Simulation summary

Crystal, Space group, Case, experiment, Method, Remark, Result
CoPd2PtS6, R-3, on the lattice of CoPd2PtSe6, -, HISS, -, density of electronic states g(E) within roughly 0.2 eV on either side of the Fermi level 0.344 states/eV per atom
C32H16B2Co2O8, "P-1, triclinic", "uniaxially strained by +3.6% along [100], zero transverse strain", -, HSE06 hybrid DFT, -, calculated electronic band gap 2.73 eV
La2O3, Pnma, -1% biaxial strain in the (100) plane, unstrained La2O3 (Ia-3): volume = 18.62 Å³/atom (diffraction), PET-OMat-S+D3(BJ) (machine-learned potential), -, atomic volume 15.5 Å3/atom
CoRhNi10, "I4/mmm, tetragonal", sheared by +0.75% between the [001] and [110] axes, -, r2SCAN meta-GGA, -, net magnetization 0.87 Bohr magnetons per atom
PdCu2Te6, "P-31m, trigonal", "(0001) biaxial strain, ε = +1.5%", -, r2SCAN meta-GGA, -, (0001) out-of-plane strain -1.398 %
Ti8Fe6IrPt, I4/mmm, -, -, DFT (PBEsol), -, lowest zone-center optical phonon frequency (negative if imaginary) 60.82 cm-1
Fe4Ga3Ge, "P4/mmm, tetragonal", -, -, HSE06 hybrid DFT, doubtful: it relaxed to a cell whose proportions differ from the given one's by over 8%, density of electronic states g(E) within roughly 0.2 eV on either side of the Fermi level 0.227 states/eV per atom; spin polarisation near the Fermi level 11.78 %; maximum site-projected spin moment 3.056 Bohr magnetons
Cd7Se6Te, "R3m, rhombohedral", -, -, Stillinger-Weber (force field), -, lowest zone-center optical phonon frequency (negative if imaginary) 27.89 cm-1